Computed values

Crystal & Symmetry & Case & lab value & Functional & Remark & Result \\
\hline
monoclinic Al$_2$CdSe$_2$Te$_2$ & C2, No. 5 & (001) in-plane biaxial strain of -3% & - & GGA-PBEsol & - & m$_h$* (harmonic average over directions) 0.287 m_0; strain energy E$_s$ 11.98 meV/atom; average in-plane stress (tensile positive) -2.233 GPa \\
trigonal AsIn$_3$NP & P3m1, No. 156 & - & - & GGA-PBE & - & density of states within about 0.2 eV of the Fermi energy 0.111 states/eV per atom \\
rhombohedral C$_5$HfTi$_3$W & R3m, No. 160 & - & - & GGA-PBEsol & - & cell volume per atom 10 Å^3/atom \\
CuZr & Cm & +2% biaxial strain in the (010) plane & - & EAM (force field) & doubtful: it relaxed to a cell whose proportions differ from the given one's by over 8% & strain energy E$_s$ 6.873 meV/atom; average in-plane stress (tensile positive) 2.972 GPa \\
PbSe & - & sheet & - & rVV10 & - & E$_{vac}$ − E$_{CBM}$ 3.4 eV \\
defect chalcopyrite Ga$_2$HgS$_4$ & - & - & volume = 22.21 Å³/atom (diffraction) & GGA-PBEsol & - & cell volume per atom 22 Å^3/atom \\
monoclinic MnNiO$_{12}$V$_4$ & C2, No. 5 & - & - & r²SCAN & - & net spin moment 0.4 μ_B/atom \\
tetragonal PdPt$_2$Si$_3$ & P4mm, No. 99 & - & - & DFT-LDA & - & formation energy from the elements -0.6 eV per atom \\
triclinic Ca$_4$HfN$_4$ & P-1, No. 2 & (100) in-plane biaxial strain of +2% & - & GGA-PBEsol & - & cell volume per atom 17 Å^3/atom \\
wurtzite ZnS & P63mc & +0.75% biaxial strain in the (10-10) plane & unstrained ZnS (2H, P63mc): band gap = 3.91 eV (2 K, gap at Gamma) & HSE06@PBE & - & computed band gap 3.4 eV \\
hexagonal AgNa$_2$Sn & P6$_3$/mmc, No. 194 & - & - & PET-MAD-S 1.6 (machine-learned potential) & - & cell volume per atom 26 Å^3/atom \\
tetragonal LaNaO$_6$Sn$_2$ & P4/mmm, No. 123 & - & - & TPSS & doubtful: it includes the strain energy of another functional's geometry & formation energy from the elements -2.2 eV per atom \\
cubic PPt$_2$ & Fm-3m, No. 225 & - & - & DFT-LDA & doubtful: the cell is unstable against strain in DFT & C$_{11}$ 133.7 GPa; C$_{12}$ 277.4 GPa; C$_{44}$ 33.68 GPa \\
monoclinic Cl$_2$FeP$_2$Ti$_2$ & Cm, No. 8 & - & - & vdW-DF-cx+U & doubtful: the average over energy may be far from the value at the Fermi level itself, and can even change the other way & density of states within about 0.2 eV of the Fermi energy 0.611 states/eV per atom \\
GeHf2O6 & C2 & - & - & MACE-MPA-0+D3(BJ) (machine-learned potential) & - & compression modulus 15 GPa \\
FePS3 & C2/m & - & - & GGA-PBE & not the ground state & net spin moment 0.0 μ_B/atom \\
monoclinic Nb$_3$Ni$_4$Si$_4$W & Pm, No. 6 & - & - & GGA-PBEsol & - & unit cell dimension a 6.146 Å; cell length b 3.630 Å; c-axis lattice parameter 7.005 Å; ρ 8.602 g/cm3; mean distance to the closest neighbouring atom 2.383 Å; β angle of the conventional unit cell 90.58 ° \\
NbSeTe & P3m1 & -3.6% biaxial strain in the (0001) plane & - & PBE+D3(BJ) & - & strain perpendicular to the (0001) plane 3.296 % \\
rhombohedral ordered MgSn$_{0.5}$Ge$_{0.5}$O$_3$ & R3, No. 146 & ε_[11-20] = +1%, uniaxial & - & SevenNet-0 (machine-learned potential) & - & cell volume per atom 11 Å^3/atom \\
Pb7S4Se3 & R-3m & R-3m order with 14% unlike pairs & - & SCAN & doubtful: it includes the strain energy of another functional's geometry & total energy minus that of the R-3m configuration in which 29% of pairs are unlike -0.210 meV/atom \\
tetragonal AuSn$_2$ & I4/mmm, No. 139 & (001) in-plane biaxial strain of -1.2% & - & GGA-PBE & doubtful: the k-mesh, or the interpolation on it, may be too coarse & density of states within about 0.2 eV of the Fermi energy 0.350 states/eV per atom; mean Fermi velocity ⟨v$_F$⟩ 9.498 10⁵ m/s \\
rhombohedral AlGaInO$_6$Y & R3, No. 146 & (0001) in-plane biaxial strain of -0.5% & - & GGA-PBEsol & - & cell volume per atom 11 Å^3/atom \\
hexagonal ordered Hf$_{0.5}$Zr$_{0.5}$ReSi & P-62m, No. 189 & - & - & GGA-PBEsol & - & computed band gap 0.0 eV \\
wurtzite InSb & P63mc & +2.4% biaxial strain in the (11-20) plane & unstrained InSb (F-43m): highest zone-centre phonon = 184.8 cm⁻¹ & GGA-PBE & without LO-TO splitting & highest phonon wavenumber at q = 0 (without LO–TO splitting) 163 cm-1 \\
rutile TiO2 & P42/mnm & - & - & GGA-PBEsol & doubtful: two programs disagree under PBEsol & lowest optical phonon frequency at Γ (imaginary shown as negative) 65.01 cm-1 \\
Pt2Mo-type Ni$_2$V & - & (010) in-plane biaxial strain of -0.75% & unstrained Ni2V (Immm): volume = 11.57 Å³/atom (diffraction) & GGA-PBEsol & - & cell volume per atom 11 Å^3/atom \\
In6SbAs2P3 & P31m & -2% biaxial strain in the (0001) plane & - & GGA-PBE & - & lowest optical phonon frequency at Γ (imaginary shown as negative) 41.81 cm-1 \\
hexagonal ordered In$_{0.5}$Ga$_{0.5}$Te & P-6m2, No. 187 & - & - & PBE+D3 & - & formation energy from the elements -0.4 eV per atom \\
AuCu3O8 & Amm2 & at 8 GPa & - & LDA (VWN) & - & density of states within about 0.4 eV of the Fermi energy 0.587 states/eV per atom \\
trigonal Cd$_2$MgS$_2$Se & P3m1, No. 156 & - & - & GGA-PBE & - & cell volume per atom 26 Å^3/atom \\
Ru2PtNi & P3m1 & - & - & SevenNet-0 (machine-learned potential) & without LO-TO splitting & highest phonon wavenumber at q = 0 (without LO–TO splitting) 261 cm-1 \\
trigonal AgIn & P3m1, No. 156 & - & - & GGA-PBE & doubtful: the k-mesh, or the interpolation on it, may be too coarse & density of states within about 0.2 eV of the Fermi energy 0.340 states/eV per atom \\